{"compound": "cubic Cs₂RbRhO₆", "space_group": "Fm3̄m", "system": "-1% (001) biaxial strain", "method": "SevenNet-0 (machine-learned potential)", "V/N [Å³ per atom]": 21.1}
{"compound": "orthorhombic Ni₄InSn₂Sb", "space_group": "Pmm2", "method": "PET-OMat-S (machine-learned potential)", "V/N [Å³ per atom]": 16.7}
{"compound": "Mo4S3", "space_group": "R-3m", "method": "rev-vdW-DF2", "V/N [Å³ per atom]": 15.8}
{"compound": "cubic Tl₂WBr₆", "space_group": "Fm3̄m", "system": "-2% (111) biaxial strain", "method": "HSE06", "remark": "doubtful: the cell isn't fully relaxed", "V/N [Å³ per atom]": 32.2}
{"compound": "orthorhombic FeIr₂Co", "space_group": "Pmmn", "system": "-1% (001) biaxial strain", "method": "SevenNet-0 (machine-learned potential)", "V/N [Å³ per atom]": 12.7}
{"compound": "GaAl3P3As", "space_group": "P3m1", "method": "HSE06", "V/N [Å³ per atom]": 21.0}
{"compound": "hexagonal Sc₂Co₃Al", "space_group": "P6₃/mmc", "method": "PET-OMat-S (machine-learned potential)", "V/N [Å³ per atom]": 14.3}
{"compound": "orthorhombic KAlO₂ (potassium metaaluminate)", "space_group": "Pbca", "measured": "volume 14.35 Å³/atom (diffraction)", "method": "MACE-MPA-0+D3(BJ) (machine-learned potential)", "V/N [Å³ per atom]": 14.4}
{"compound": "rhombohedral GdYP₂", "space_group": "R3̄m", "system": "+1.2% (0001) biaxial strain", "method": "PET-OMat-S (machine-learned potential)", "V/N [Å³ per atom]": 23.6}
{"compound": "rhombohedral NaLaZr₂O₆", "space_group": "R3", "method": "SevenNet-0+D3(BJ) (machine-learned potential)", "V/N [Å³ per atom]": 13.8}
{"compound": "monoclinic Pt₃Si", "method": "HSE06", "V/N [Å³ per atom]": 14.7}
{"compound": "trigonal LaPtSbO₆", "space_group": "P312", "system": "-1.6% (101̄0) biaxial strain", "method": "HSE06", "V/N [Å³ per atom]": 13.6}